Computed values

rSCAN predicts that hexagonal close-packed zinc metal (remark: doubtful) has an average v$_F$ of 15.30 10⁵ m/s. rev-vdW-DF2 gives hexagonal WTaO$_4$ (P-6m2, No. 187) a ρ$_{calc}$ of 9.883 g cm⁻³, an average nearest-neighbor distance of 2.066 angstrom, a unit-cell edge length a of 2.900 angstrom, a cell parameter along the c axis of 9.889 angstrom and an average O-site bond length (3 nearest neighbors) of 2.066 angstrom. PET-MAD-S 1.6 (machine-learned potential) predicts that hexagonal TaVC$_2$ (P-6, No. 174) (under 10 GPa) has an average volume per atom of 10 Å^3/atom. DFT-PBEsol gives trigonal Cd$_5$MgS$_6$ (P3m1, No. 156) (remark: without LO-TO splitting) a highest-frequency Γ mode without LO–TO splitting of 362 1/cm. In the lab, unstrained HgTe (F-43m) shows a bulk modulus of 45.5 GPa. DFT-PBEsol predicts that HgTe (F-43m) (on the lattice of CdTe) has a bulk modulus B$_0$ of 47 GPa. DFT (LDA) predicts that trigonal Zn$_2$SSe (P3m1, No. 156) (under 3 GPa) (remark: without LO-TO splitting) has a highest-frequency Γ mode without LO–TO splitting of 377 1/cm. AM05 gives rhombohedral MgY$_2$P$_2$Br$_2$ (R3m, No. 160) an electron effective mass m* of 0.39 mₑ. optB88-vdW predicts that orthorhombic Zn$_3$Pt$_3$Sb$_2$ (Pmm2, No. 25) (under 4 GPa) has an average volume per atom of 18 Å^3/atom. PW91 predicts that Au3Ga3Sb2 (Pmm2) (remark: doubtful: it includes the strain energy of another functional's geometry) has an enthalpy of formation of -0.1 eV per atom. DFT-PBE gives orthorhombic CuCd$_2$O$_3$ (Immm, No. 71) ((100) biaxial strain, ε = +0.5%) an electronic DOS in a window of about ±0.2 eV centered on the Fermi energy of 0.138 states/eV per atom. DFT (LDA) predicts that B2 cobalt monoaluminide (Pm-3m, No. 221) (remark: without LO-TO splitting) has a highest-frequency Γ mode without LO–TO splitting of 351 1/cm. PET-OMat-S (machine-learned potential) gives monoclinic InCo$_2$CuO$_4$ (C2/m, No. 12) ((001) biaxial strain, ε = +1%) an average volume per atom of 11 Å^3/atom. PET-OMat-S (machine-learned potential) gives tetragonal La$_2$CsCAs (P4mm, No. 99) an enthalpy of formation of -0.3 eV per atom. PBE+D3(BJ) gives CuGaF2Cl2 (P4mm) a ρ$_{calc}$ of 4.197 g cm⁻³, an average nearest-neighbor distance of 2.163 angstrom and a unit-cell edge length a of 3.456 angstrom. DFT-PBE predicts that ilmenite-type MgSnO3 (R-3) has an orientationally averaged effective hole mass (harmonic average) of 1.943 mₑ. DFT-PBEsol gives monoclinic ZnCd$_5$S$_5$Se (P2, No. 3) (uniaxial strain ε = +1.5% along [001]) an average volume per atom of 24 Å^3/atom. PET-MAD-S 1.6 (machine-learned potential) gives hexagonal Ti$_3$C$_2$Si (P6$_3$/mmc, No. 194) (ε$_{biax}$ = +1.5% in the (11-20) plane, all other strains zero) an E$_{strained}$ − E$_{unstrained}$ of 7.154 meV atom⁻¹ and a mean in-plane stress σ$_∥$ (positive = tensile) of 6.104 GPa. DFT-PBE gives orthorhombic zinc silicon nitride (+1.5% [100] uniaxial strain, lateral dimensions fixed) an electron effective mass m* of 0.36 mₑ. PET-MAD-S 1.6 (machine-learned potential) predicts that YScN2 (C2/m) has an average volume per atom of 13 Å^3/atom. When PtBi (P63/mmc) is measured, the volume is 22.13 Å³/atom (diffraction). DFT-PBEsol predicts that NiAs-type platinum monobismuthide has an average volume per atom of 23 Å^3/atom. DFT (r2SCAN) gives Si2CGe (Cm) an average volume per atom of 15 Å^3/atom. DFT-PBE gives monoclinic Cr$_9$Ti$_3$Si$_4$ (Pm, No. 6) a highest spin magnetic moment among all atomic sites of 0.000 μB. Experimentally, FeNi3 (Pm-3m) has a volume of 11.14 Å³/atom (diffraction). DFT-PBE predicts that L12 FeNi$_3$ (Pm-3m, No. 221) has an average volume per atom of 11 Å^3/atom. Experiment gives TiO2 (P42/mnm) a smallest direct gap of 3.2 eV (rutile). r2SCANh gives rutile (titanium(IV) oxide) a calculated minimum direct band gap of 3.094 eV.